First-principles data

orthorhombic PtNi5 (Pmmm) by GGA-PBEsol → magnetic moment 0.62 μB/atom
Fe4Co3Pt (Cmmm), +2% uniaxial strain along [010], other dimensions held by GGA-PBEsol → magnetic moment 2.04 μB/atom
tetragonal SrHfO3 (strontium hafnate) (P4/mbm) by GGA-PBEsol → formation energy -3.48 eV/atom [measured: SrHfO3 (Pnma): formation enthalpy -1784 kJ/mol (298 K, Kubaschewski's thermochemical tables)]
L12 TaRh3 (Pm-3m) by MACE-MPA-0 (machine-learned potential) → bulk modulus 283 GPa
HfPdSe4 (P2/m) by rev-vdW-DF2 (remark: doubtful) → density of states within about 0.2 eV of the Fermi level 0.216 states/eV per atom
monoclinic Al4PAs3 (Pc) by PBE0 (remark: doubtful: it includes the strain energy of another functional's geometry) → energy relative to the I-42m order 0.784 meV/atom
NaCl-type protactinium nitride by rev-vdW-DF2 (remark: doubtful) → mean Fermi velocity 3.736 10⁵ m/s
monoclinic GaAlAsSb (Cm) by PBE+D3(BJ) (remark: doubtful: it includes the strain energy of another functional's geometry) → formation energy -0.18 eV/atom
HfMn3Fe3Ge6 (P2), +2% uniaxial strain along [100] by GGA-PBEsol → longest distance from Ge to its first shell of neighbours 2.712 Å, mean transverse strain -0.435 %
PtPb2 (P31m) by PBE+D3(BJ) → density of states within about 0.4 eV of the Fermi level 0.521 states/eV per atom
monoclinic ZrPtNi2Si4 (Pm) by SCAN (remark: doubtful: it includes the strain energy of another functional's geometry) → formation energy -0.59 eV/atom
trigonal AuAlSn2 (P-3m1) by GGA-PBE → density of states within about 0.2 eV of the Fermi level 0.385 states/eV per atom, mean Fermi velocity 7.379 10⁵ m/s
germanium-III by GFN1-xTB (tight binding) → volume 22.4 Å³/atom [measured: volume 20.45 Å³/atom (diffraction)]
orthorhombic LiMnPO4 (lithium manganese phosphate) (Pnma), ε = +3% along [001], all other strain components zero by GGA-PBEsol (remark: not the ground state) → hole mass (harmonic mean over directions) 2.953 m_e, largest spin moment on one atom 4.509 μB, energy relative to the unstrained cell 4.152 meV/atom, uniaxial stress, positive in tension 4.658 GPa [measured: unstrained LiMnPO4 (olivine, Pnma): ordered moment 4.29 μB (for Mn)]
TiPtSe4 (P-3m1), +2% biaxial strain in the (0001) plane by MS2 → calculated band gap 0.00 eV
bcc silver by DFT-LDA → density of states within about 0.2 eV of the Fermi level 0.290 states/eV per atom, mean Fermi velocity 13.60 10⁵ m/s
tetragonal HfTa2Nb2N5 (I4/mmm) by PET-OMAD-S (machine-learned potential) → volume 10.7 Å³/atom
monoclinic SiGe (Cm), +3% strain applied along the [100] axis by Tersoff (force field) → volume 21.6 Å³/atom
In3PAsSb (Imm2), +1.5% biaxial strain in the (100) plane by r²SCAN → calculated band gap 0.00 eV
SnGe (P-3m1) by GFN1-xTB (tight binding) → volume 28.3 Å³/atom
anti-CdCl2-type cesium oxide, at 1.5 GPa by PET-OMat-S (machine-learned potential) → volume 32.1 Å³/atom [measured: Cs2O (R-3m) at ambient pressure: volume 33.10 Å³/atom (diffraction)]
TaSnS2Se2 (P3m1) by PBE+D3(BJ) → density 6.733 g/cm³, mean distance to the nearest neighbour 2.584 Å, lattice constant a 3.498 Å, lattice constant c 12.14 Å, mean distance from the Sn site to its 6 nearest neighbours 2.651 Å
monoclinic IrNi3Ge2Si2 (Pm), +1% biaxial strain parallel to (001) by GGA-PBEsol → lattice constant a 5.355 Å, lattice constant b 3.426 Å, lattice constant c 5.765 Å, density 8.945 g/cm³, mean distance to the nearest neighbour 2.334 Å, shortest distance from Ge to its first shell of neighbours 2.364 Å
rhombohedral SrAl2TiO6 (R32) by GGA-PBEsol → volume 10.0 Å³/atom